DFT results

Crystal; Symmetry; Case; Method; Remark; Result; observed
NpSe; Fm-3m; (001) surface, 11.4 Å film; DFT-r2SCAN; -; highest spin magnetic moment among all atomic sites 3.896 Bohr magnetons; -
(010) double perovskite Ca₂CrSbO₆ surface; -; 8.3 Å thick film; DFT-r2SCAN; -; highest spin magnetic moment among all atomic sites 1.789 Bohr magnetons; -
(100) Sr₂Cu₂CoO₂Se₂ surface; I4/mmm; 7.8 Å thick film; DFT-HSE06; -; highest spin magnetic moment among all atomic sites 2.552 Bohr magnetons; -
TlMnCl₃ (thallium manganese trichloride); Pnma; -; optPBE-vdW; -; highest spin magnetic moment among all atomic sites 4.445 Bohr magnetons; TlMnCl3 (phase not stated): ordered moment 4.7 μB (for Mn, 77 K)
Mn3As; P21/m; Ge substituting for As, 1 in 8; DFT-r2SCAN; doubtful; highest spin magnetic moment among all atomic sites 4.061 Bohr magnetons; -
Mg₄NiO₅ (magnesium nickel oxide); C2/m; (100) surface plane, 4.3 Å thick film; DFT-PBEsol; -; highest spin magnetic moment among all atomic sites 0.834 Bohr magnetons; -
InMnVF₆ (indium manganese vanadium fluoride); P312; -; mBEEF; -; highest spin magnetic moment among all atomic sites 4.629 Bohr magnetons; -
Mg₃CdSn₂O₈ (magnesium cadmium tin oxide); C2/m; Nb_Sn, substituted fraction x = 1/4; vdW-DF-cx; doubtful: differences from other cells or methods may come from unequal k-meshes, smearings or other settings; highest spin magnetic moment among all atomic sites 0.673 Bohr magnetons; -
K₂FeGeTe₄; I4̄2m; -; MS0; -; highest spin magnetic moment among all atomic sites 3.396 Bohr magnetons; -
ZnBi₂MnO₆ (zinc bismuth manganese oxide); R3; -; DFT-PBEsol; -; highest spin magnetic moment among all atomic sites 2.469 Bohr magnetons; -
La₃NiInS₇ (lanthanum nickel indium sulfide); P6₃; -; DFT-r2SCAN; not the ground state; highest spin magnetic moment among all atomic sites 1.425 Bohr magnetons; -
Cu₃Nb₂O₈ (copper niobium oxide); P1̄; -; TM; not the ground state; highest spin magnetic moment among all atomic sites 0.598 Bohr magnetons; ordered moment 0.69 μB (triclinic, polar helicoidal magnetic phase, powder, for Cu, 1.6 K)
beta-lithium ferrophosphate; -; -; WC; -; highest spin magnetic moment among all atomic sites 3.638 Bohr magnetons; LiFePO4 (olivine, Pnma): ordered moment 3.8 μB (for Fe, neutron diffraction)
akimotoite (magnesium metasilicate); -; Zr_Mg, substituted fraction x = 1/8; DFT-r2SCAN; doubtful; highest spin magnetic moment among all atomic sites 0.940 Bohr magnetons; -
W2MoAl3N6; P3m1; -; DFT-HSE06; -; highest spin magnetic moment among all atomic sites 0.558 Bohr magnetons; -
NiSnO₃ (nickel(II) stannate); R3̄; -; DFT-PBEsol; -; highest spin magnetic moment among all atomic sites 1.549 Bohr magnetons; -
(100) Cs₂MnF₂Cl₄ surface; I4/mmm; 6.9 Å thick film; DFT-HSE06; -; highest spin magnetic moment among all atomic sites 2.835 Bohr magnetons; -
CsCuF₃ (cesium copper fluoride); P4/mbm; (100) surface plane, 12.9 Å thick film; DFT-HSE06; -; highest spin magnetic moment among all atomic sites 0.828 Bohr magnetons; -
BaCaRuAlO6; F-43m; -; r2SCAN+SOC; not the ground state; "highest spin magnetic moment among all atomic sites 1.931 Bohr magnetons; magnitude of the largest atomic orbital magnetic moment 0.023 Bohr magnetons"; -
Li₆CoO₄ (lithium cobalt oxide); P4₂/nmc; -; TASK; -; highest spin magnetic moment among all atomic sites 2.605 Bohr magnetons; -
PbFCl-type HoSF; -; -; PBEsol+SOC; -; "highest spin magnetic moment among all atomic sites 3.650 Bohr magnetons; magnitude of the largest atomic orbital magnetic moment 3.494 Bohr magnetons"; -
Al₂V₂O₇ (aluminum vanadium oxide); C2/c; (001) surface plane, 9.7 Å thick film; LDA+U; -; highest spin magnetic moment among all atomic sites 1.076 Bohr magnetons; -
CuRhF₆ (copper rhodium fluoride); R3̄; -; TASK; -; highest spin magnetic moment among all atomic sites 0.909 Bohr magnetons; -
BaUSi₂O₈; Cmcm; Hᵢ⁰, 24-atom supercell; DFT-r2SCAN; doubtful: differences from other cells or methods may come from unequal k-meshes, smearings or other settings; highest spin magnetic moment among all atomic sites 0.349 Bohr magnetons; -
(100) H₂V₂O₅ surface; C2/m; 6.0 Å thick film; DFT-HSE06; -; highest spin magnetic moment among all atomic sites 0.842 Bohr magnetons; -
intermetallic Sc₅RhIn₄; P4/mmm; -; DFT (LDA); -; highest spin magnetic moment among all atomic sites 0.000 Bohr magnetons; -
Cs₄Cu₃NiAs₄ (cesium copper nickel arsenide); P1; -; HISS; -; highest spin magnetic moment among all atomic sites 0.969 Bohr magnetons; -
Gd₂CuO₄ (gadolinium copper oxide); I4/mmm; -; HISS; -; highest spin magnetic moment among all atomic sites 6.920 Bohr magnetons; -
β-NaFeO2-type magnesium silicon nitride; -; Re_Mg, doped with 25% rhenium; DFT-r2SCAN; doubtful: two programs disagree under PBEsol; highest spin magnetic moment among all atomic sites 0.453 Bohr magnetons; -
HCoOCl; P6₃mc; -; optPBE-vdW; -; highest spin magnetic moment among all atomic sites 2.564 Bohr magnetons; -
CaZr₂TeO₈; Cmmm; P_O (next to 1 Ca, 1 O and 2 Zr), doped with 12.5% phosphorus; DFT-r2SCAN; doubtful; highest spin magnetic moment among all atomic sites 0.565 Bohr magnetons; -
CaMnF₆ (calcium manganese fluoride); Fm3̄m; -; DFT (LDA); -; highest spin magnetic moment among all atomic sites 2.334 Bohr magnetons; -